First-principles data

Task: estimate the VASP (PBEsol) result for the 4H polytype of SiC containing 10^18.05 Ga dopant atoms/cm³ after growth at 1400 °C with anion share 1.
Answer: common logarithm of the number of holes per cubic centimeter 17.49 and supersaturation (μ − μ_sat) -0.238 eV

Q: What does DFT (r2SCAN) give for monoclinic Sm4Mg3Co2 (space group P2/m, #10)?
A: The volume per atom is 25.1 A^3/atom.

Q: What does hybrid DFT (HSE06) give for rhombohedral Sr3Ti2Nb2O12 (space group R3, #146)?
A: The calculated band gap is 3.58 eV.

Task: estimate the DFT (r2SCAN) result for Hf2CuCd (space group P4mm).
Answer: crystallographic density Dx 11.67 g/cm3, formation energy with respect to competing phases 21 meV/atom, E_coh 4.58 eV atom⁻¹ and N(EF) 0.22 per eV per atom

Q: What does r2SCAN+rVV10 give for trigonal Na2ZrN2 (space group P-3m1, #164)?
A: The crystallographic density Dx is 3.20 g/cm3, the E_coh is 4.45 eV atom⁻¹ and the N(EF) is 0.231 per eV per atom.

Task: estimate the DFT (r2SCAN) result for orthorhombic Mo2C (dimolybdenum carbide) (space group Pbcn, #60).
Answer: magnetic moment per atom 0.00 μB/atom

Task: estimate the r2SCAN+rVV10 result for the (001) surface of NbRuBi (space group I4/mmm).
Answer: E_vac − EF 4.09 eV

Q: What does DFT (r2SCAN) give for monoclinic ordered NiSn0.25Ge0.75 (space group P21/m, #11)?
A: The formation energy from the elements is -0.21 eV atom⁻¹.

Task: estimate the HSE (25% exact exchange in Si, 33% in Ge) result for silicon–germanium containing 28% germanium and 10^19.91 gallium atoms/cm³, annealed at 300 °C following growth at 760 °C in a hydrogen ambient of 10^−1 bar.
Answer: acceptor ionization energy 0.0397 eV

Task: estimate the r2SCAN+rVV10 result for rhombohedral SrPb(BO3)2 (space group R-3, #148).
Answer: formation energy from the elements -2.38 eV atom⁻¹

Task: estimate the r2SCAN+rVV10 result for YBeGe (space group P63/mmc).
Answer: calculated band gap 0.00 eV

Q: What does RPBE give for a (0001)-oriented PuNi3-type GdCo3 surface?
A: The H adsorption energy (RPBE) is -0.89 eV, the N adsorption energy (RPBE) is -1.42 eV and the RPBE adsorption energy difference E_ads(H) − E_ads(N) is 0.53 eV.

Task: estimate the DFT (r2SCAN) result for cubic Laves phase LaRu2.
Answer: volume per atom 18.9 A^3/atom
Experimentally, it has a volume of 19.49 Å³/atom (diffraction).

Task: estimate the DFT-PBE result for trigonal NiRhGa3 (space group P3m1, #156).
Answer: crystallographic density Dx 8.14 g/cm3, formation energy with respect to competing phases 40 meV/atom, E_coh 4.13 eV atom⁻¹ and N(EF) 0.40 per eV per atom

Q: What does r2SCAN+D4 give for the (01-15) surface plane of rhombohedral YI3 (yttrium iodide) (space group R-3, #148)?
A: The E_surf is 0.19 J/m2.

Q: What does r2SCAN+rVV10 give for monoclinic KSi3P3 (space group P2/m, #10) (without spin polarization)?
A: The volume per atom is 24.4 A^3/atom.

Task: estimate the r2SCAN+rVV10 result for the (010) surface plane of monoclinic CsNO2 (cesium nitrite) (space group P21/c, #14).
Answer: E_surf 0.23 J/m2

Task: estimate the DFT-PBE result for a (112)-oriented tetragonal Ni5CuSi2 surface (space group P4/mmm, #123) (without spin polarization).
Answer: E_surf 1.61 J/m2

Task: estimate the DD-RSH-CAM with spin-orbit coupling result for tetragonal Al2TeO6 (space group P42/mnm, #136).
Answer: calculated DD-RSH-CAM direct–fundamental gap difference Eg,dir − Eg 0.00 eV

Task: estimate the hybrid DFT (HSE06) result for orthorhombic YBS3 (space group Pna21, #33).
Answer: calculated Eg^dir 3.35 eV

Task: estimate the DFT (r2SCAN) result for K2NiF4-type Rb2ZnF4 (space group I4/mmm).
Answer: calculated Eg^dir 6.41 eV

Task: estimate the DFT code (r2SCAN) result for a crystal of GaP grown at anion share 0.4 and a temperature of 1000 °C, with tin doping of 10^16.7 per cm³.
Answer: acceptor ionization energy 0.282 eV, log10 of the compensating charge concentration in cm⁻³ 16.69 and supersaturation (μ − μ_sat) -0.543 eV

Q: What does DFT-PBEsol give for tetragonal NaSiBO4 (space group I-4, #82)?
A: The crystallographic density Dx is 2.76 g/cm3.

Q: What does r2SCAN+rVV10 give for trigonal Cd2OF2 (space group P-3m1, #164)?
A: The formation energy from the elements is -1.98 eV atom⁻¹.

Q: What does r2SCAN+rVV10 give for monoclinic NiTi2S4 (space group C2/m, #12)?
A: The calculated band gap is 0.00 eV.

Q: What does DFT (r2SCAN) give for trigonal Ca2H2S3 (space group P-3m1, #164)?
A: The formation energy from the elements is -1.43 eV atom⁻¹.

Task: estimate the DFT (r2SCAN) result for the (10-11) surface of Ca2Pd3Ga (space group R-3m).
Answer: E_surf 1.08 J/m2

Q: What does VASP (PBEsol) give for Ge_(1−x)Si_x (x = 10%) doped with 10^20 cm⁻³ Ga and grown at 800 °C?
A: The common logarithm of the number of holes per cubic centimeter is 20.00, the log10 concentration at the solubility limit (at./cm³) is 20.87 and the supersaturation (μ − μ_sat) is -0.582 eV.

Task: estimate the hybrid DFT (HSE06) result for monoclinic HfZrTe2O8 (space group P21, #4).
Answer: calculated Eg^dir 4.95 eV

Q: What does DFT (r2SCAN) give for monoclinic Ta3Ir2Pd7 (space group C2/m, #12)?
A: The crystallographic density Dx is 15.30 g/cm3, the formation energy with respect to competing phases is 67 meV/atom, the E_coh is 6.04 eV atom⁻¹ and the N(EF) is 0.55 per eV per atom.

Task: estimate the DFT (r2SCAN) result for monoclinic Na3Sc2(PO4)3 (space group C2/c, #15).
Answer: calculated Eg^dir 5.34 eV

Q: What does DFT (r2SCAN) give for orthorhombic Y2Co2I (space group Cmmm, #65)?
A: The crystallographic density Dx is 6.03 g/cm3, the formation energy with respect to competing phases is 245 meV/atom, the E_coh is 4.14 eV atom⁻¹ and the N(EF) is 0.63 per eV per atom.